Calculated properties

compound  symmetry  case  theory  calculated minimum direct band gap [eV]  experiment
Be<sub>2</sub>SnZn<sub>2</sub>Se<sub>5</sub>  Imm2, no. 44  -  mBJ  1.215  -
ZnTiO3  Pnma  -  DFT (LDA)  2.181  ZnTiO3 (R-3): band gap = 3.06 eV
Al<sub>6</sub>WO<sub>12</sub>  R-3, no. 148  -  DD-RSH-CAM  6.066  -
InGa<sub>2</sub>Al<sub>2</sub>P<sub>5</sub>  I-4m2, no. 119  fixed InGa<sub>2</sub>Al<sub>2</sub>As<sub>5</sub> cell  MS-B86bl  1.252  -
2H-gallium monoarsenide  -  biaxial ε<sub>∥</sub> = -1%, (11-20) plane  DFT-HSE06  1.384  unstrained GaAs (zincblende, F-43m): band gap = 1.42 eV (300 K, spectroscopic ellipsometry)
two-layer pseudowollastonite (monocalcium silicate)  -  biaxial ε<sub>∥</sub> = +2%, (001) plane  evGW0@r2SCAN  7.596  -
NaPt<sub>2</sub>Se<sub>3</sub>  R-3m, no. 166  -  r2SCAN+D3(BJ)  0.760  -
Ca<sub>2</sub>Zn<sub>3</sub>O<sub>5</sub>  R-3m, no. 166  -  DFT-HSE06  3.862  -